Computed values

PBEsol run on tetragonal Pt-Zn-Sn compound Pt₆ZnSn (space group P4/mmm), uniaxial [001] strain of +2.4% finished: volume per atom = 15.5 Å^3/atom
PBEsol run on trigonal InGa₂N₃ (indium gallium nitride) (space group P3m1) finished: volume per atom = 12.7 Å^3/atom
CHGNet 0.3.0 (machine-learned potential) run on cubic NaNbO₃ (sodium niobate) (space group Pm-3m) finished: volume per atom = 12.9 Å^3/atom [experiment: volume = 12.24 Å³/atom (diffraction)]
SevenNet-0 (machine-learned potential) run on rock-salt cesium chloride (space group Fm-3m) finished: volume per atom = 42.8 Å^3/atom [experiment: volume = 43.24 Å³/atom (diffraction)]
r2SCAN run on tetragonal ScBa₂NbO₆ (scandium barium niobium oxide) (space group P4/mmm), biaxially strained by +1.6% in the (001) plane finished: volume per atom = 14.4 Å^3/atom
WC run on tetragonal ordered Zr₀.₅Ti₀.₅O₂ (space group I-4m2), biaxially strained by +3% in the (001) plane finished: volume per atom = 13.1 Å^3/atom
MACE-MPA-0 (machine-learned potential) run on rhombohedral Ca₈ZnCuO₁₀ (calcium zinc copper oxide) (space group R-3m) finished: volume per atom = 13.3 Å^3/atom
MEAM (force field) run on TiN (titanium nitride), biaxially strained by -2% in the (110) plane finished: volume per atom = 9.3 Å^3/atom [experiment: unstrained TiN (Fm-3m): volume = 9.51 Å³/atom (diffraction)]
MACE-MPA-0 (machine-learned potential) run on hexagonal Ni-Ag compound NiAg (space group P6₃/mmc) finished: volume per atom = 14.6 Å^3/atom
MACE-MPA-0+D3(BJ) (machine-learned potential) run on rhombohedral As1 Sb1 Se1 Te2 (space group R3m) finished: volume per atom = 27.8 Å^3/atom
PBEsol run on hexagonal BaZrIr₆Si₄ (barium zirconium iridium silicide) (space group P6/mmm) finished: volume per atom = 16.3 Å^3/atom
rev-vdW-DF2 run on monoclinic ordered GeS₀.₂₅Se₀.₇₅ (space group Pm), uniaxial [010] strain of +0.5% finished: volume per atom = 23.0 Å^3/atom
PBE run on monoclinic ZrTa₂Nb₃N₆ (zirconium tantalum niobium nitride) (space group C2/m), external pressure of 4 GPa finished: volume per atom = 10.9 Å^3/atom
PBE run on rock-salt AgCl (space group Fm-3m) finished: volume per atom = 22.2 Å^3/atom [experiment: volume = 21.33 Å³/atom (diffraction)]
r²SCAN+D3(BJ)-ATM run on rhombohedral ordered In₀.₅Ga₀.₅S (space group R3m) finished: volume per atom = 24.0 Å^3/atom
PET-OMat-S (machine-learned potential) run on La2Pb (space group P63/mmc) finished: volume per atom = 33.2 Å^3/atom